Calculated properties

Tl2Ag3InTe4 (space group P42/mcm); hybrid DFT (HSE06); theoretical energy band gap: 0.35 eV
AgBi2S3Cl (space group P21/m); DFT (r2SCAN); mass per unit volume: 6.59 g/cc; E_compound − E_competing phases: 0 meV per atom; cohesion energy: 3.04 eV per atom
gamma-disilver tungstate; r²SCAN+rVV10; G-modulus: 13 GPa; elastic modulus: 37 GPa
ordered Mg2.5Cd0.5Bi2 (space group P3m1); DFT (r2SCAN); formation energy: -0.26 eV per atom
MgHgSiS4 (space group I-4); hybrid DFT (HSE06); theoretical minimum direct energy gap: 3.11 eV
Na3VO3S (space group R3c); DFT (r2SCAN); formation energy: -2.10 eV per atom
Tl4OF2 (space group I-42d); r²SCAN+rVV10; mass per unit volume: 8.86 g/cc; E_compound − E_competing phases: 81 meV per atom; cohesion energy: 3.29 eV per atom
Ba2LaBiO6 (space group Fm-3m); DFT (r2SCAN); ion-clamped dielectric constant (r²SCAN): 4.36
SrPtAl4Si2 (space group P4/mmm); DFT-PBE; mass per unit volume: 4.90 g/cc; cohesion energy: 4.31 eV per atom; Fermi-level density of states: 0.26 per eV per atom
Sc2Zr3Si4 (space group P21/c); DFT (r2SCAN); mean atomic volume: 18.9 Å^3/atom
TiTa3B2N2 (space group Amm2); DFT (r2SCAN); mean atomic volume: 10.7 Å^3/atom
U3O8 (uranous-uranic oxide) (space group Cmmm); r²SCAN+U; G-modulus: 64.7 GPa; elastic modulus: 174 GPa [measured: U3O8 (Amm2): Young's modulus = 172.2 GPa (293 K)]
SmGaGe (space group I41md); DFT (r2SCAN) (remark: 4f moments left out); magnetization M: 0.00 μB/atom
MnVF4 (space group Cmmm); r²SCAN+U; magnetization M: 0.33 μB/atom
LiSn2P2 (space group R-3m); rev-vdW-DF2; formation energy: -0.21 eV per atom
vacancy-ordered double perovskite caesium hafnium chloride; r²SCAN+U; theoretical energy band gap: 4.66 eV [measured: optical gap = 5.6 eV (powder, photoluminescence excitation maximum of the intrinsic 375 nm emission)]
FeReO5 (space group P4/n); DFT (r2SCAN); mass per unit volume: 5.91 g/cc; E_compound − E_competing phases: 115 meV per atom; cohesion energy: 5.34 eV per atom
SmIrAl4Si2 (space group P4/mmm); DFT-PBE; mean atomic volume: 18.1 Å^3/atom
KNa5O3 (space group C2/m); DFT-PBE; mean atomic volume: 16.5 Å^3/atom
LiSbO2 (space group P21/c); DFT-PBE; theoretical minimum direct energy gap: 3.05 eV
Cd2Mn3O8 (space group C2/m); DFT (r2SCAN); mean atomic volume: 11.2 Å^3/atom [measured: volume = 11.22 Å³/atom (diffraction)]
NaU2O2Br6 (space group Immm); r²SCAN+rVV10; mass per unit volume: 5.30 g/cc; E_compound − E_competing phases: 22 meV per atom; cohesion energy: 4.63 eV per atom
MgMnO3 (space group R3c); DFT (r2SCAN); magnetization M: 0.60 μB/atom
ordered W0.5Mo0.5O3 (space group P1); GW (G0W0 from r²SCAN); theoretical energy band gap: 3.71 eV
Cs4IO(IO3)3 (space group P1); r²SCAN+rVV10; mean atomic volume: 21.8 Å^3/atom
LiMnH2F6 (space group P-1); r²SCAN+rVV10; formation energy: -2.46 eV per atom
Cs2Pd3S4 (space group Fmmm); r²SCAN+rVV10; magnetization M: 0.00 μB/atom
Mg5CoO6 (space group C2/m); r²SCAN+U; largest atomic magnetic moment: 2.61 Bohr magnetons; magnetisation μ_0M: 0.00 T; energy advantage of parallel spin alignment over the best alternative arrangement: -1 meV per magnetic atom
MnRu2O6 (space group P42/mnm); r²SCAN+U; mean atomic volume: 10.3 Å^3/atom
CrSbTe (space group P213); r²SCAN+rVV10; magnetization M: 1.00 μB/atom
Nb3B2 (space group P4/mbm); DFT (r2SCAN); mean atomic volume: 12.7 Å^3/atom
Ba2CuNbO6 (space group Fm-3m), transition: Néel; r²SCAN linear response, Monte Carlo; Néel point calculated by the linear-response method: 227 K